formula	symmetry	system	functional	cell volume per atom [A^3/atom]	experiment
HfTaNbC₂	Imm2, #44	biaxial ε_∥ = +2%, (001) plane	r²SCAN	14.2	-
AgCuAl₄	P4/mmm, #123	-	HISS	17.2	-
Ba₂Ir₂CoRhB₄	C222, #21	-	SCAN+rVV10	16.7	-
Li₂PbI₄	C2/m, #12	-	PBEsol	36.0	-
Cu₂InGaSe₄	I-42m, #121	-	HSEsol	22.6	-
NaErSe₂	R-3m, #166	-	PET-OMat-S (machine-learned potential)	25.6	-
TaSe₂ (tantalum diselenide)	P6₃/mmc, #194	-	PBEsol	23.9	volume 21.58 Å³/atom (diffraction)
CoNiB₂	Amm2, #38	12 GPa	optB88-vdW	7.7	-